DFT results

Calculations on MnP-type FeP (space group Pnma) (-1% biaxial strain in the (001) plane) with GGA-PBE yield a lattice constant a of 5.107 Å, a b of 3.018 Å, a unit-cell edge length c of 5.809 Å, a calculated density of 6.440 g/cc, an average nearest-neighbor distance of 2.221 Å and a distance from phosphorus to the closest atom in its first coordination shell of 2.221 Å. When FeP (orthorhombic MnP-type, Pnma) is measured, a = 5.203, b = 3.108, c = 5.802 Å (Pnma setting, powder X-ray diffraction, on the paper's own axes). When unstrained FeP (orthorhombic, Pnma) is measured, the density is 6.07 g/cm³. With GGA-PBEsol, we obtain for orthorhombic barium titanate (BaTiO<sub>3</sub>) (space group Amm2) (+2% biaxial strain in the (001) plane) a lattice constant a of 4.034 Å, a b of 5.768 Å, a unit-cell edge length c of 5.618 Å, a calculated density of 5.925 g/cc, an average nearest-neighbor distance of 2.072 Å and a distance from barium to the closest atom in its first coordination shell of 2.730 Å. As measured, BaTiO3 (Amm2) has a = 3.99, b = 5.669, c = 5.682 Å (diffraction, on the paper's own axes). As measured, unstrained BaTiO3 (P4mm) has a density of 6 g/cm³ (300 K). Calculations on TiMoCoAu (space group P4mm) (+0.8% biaxial strain in the (001) plane) with GGA-PBE yield a lattice constant a of 3.192 Å, a unit-cell edge length c of 5.934 Å, a calculated density of 10.98 g/cc, an average nearest-neighbor distance of 2.633 Å, a distance from gold to the closest atom in its first coordination shell of 2.735 Å and a longest Au–neighbour distance in the first coordination sphere of 3.192 Å. With GGA-PBEsol, we obtain for tetragonal ordered InP<sub>0.5</sub>As<sub>0.5</sub> (space group P-4m2) a lattice constant a of 4.230 Å, a unit-cell edge length c of 5.985 Å, a calculated density of 5.203 g/cc and an average nearest-neighbor distance of 2.577 Å. With DFT-LDA, we obtain for GeS (space group R3m) (+0.75% biaxial strain in the (0001) plane) a lattice constant a of 3.765 Å, a unit-cell edge length c of 9.287 Å, a calculated density of 4.575 g/cc, an average nearest-neighbor distance of 2.558 Å, a distance from sulfur to the closest atom in its first coordination shell of 2.558 Å and a longest S–neighbour distance in the first coordination sphere of 2.788 Å. Experimentally, unstrained GeS (amorphous) has a density of 3.31 g/cm³ (red-brown form, specific gravity). Calculations on cubic ordered PbTe<sub>0.25</sub>Se<sub>0.75</sub> (space group Pm-3m) with GGA-PBEsol yield a lattice constant a of 6.182 Å, a calculated density of 8.388 g/cc, an average nearest-neighbor distance of 3.091 Å, a distance from lead to the closest atom in its first coordination shell of 3.091 Å and a longest Pb–neighbour distance in the first coordination sphere of 3.091 Å. Calculations on cubic GaCu<sub>3</sub>N (space group Pm-3m) with GGA-PBEsol yield a lattice constant a of 3.916 Å, a calculated density of 7.587 g/cc and an average nearest-neighbor distance of 2.120 Å. With GGA-PBEsol, we obtain for O3-lithium cobalt oxide (+1.5% uniaxial strain along [0001]) a lattice constant a of 2.809 Å, a unit-cell edge length c of 14.00 Å, a calculated density of 5.096 g/cc, an average nearest-neighbor distance of 1.956 Å, a distance from oxygen to the closest atom in its first coordination shell of 1.909 Å and a longest O–neighbour distance in the first coordination sphere of 2.095 Å. Experiment gives unstrained LiCoO2 (hexagonal, ordered rocksalt, R-3m) a = 2.815, c = 14.05 Å (298 K). Experiment gives unstrained LiCoO2 (layered rhombohedral, R-3m) a density of 5.05 g/cm³.